Benchmark for Pb2Cu(OH)2Cl3 (I41/acd)

Volume: lab: 18.17 Å³/atom (293 K, diffraction) | calculated: r²SCAN+rVV10 17.77 Å³/atom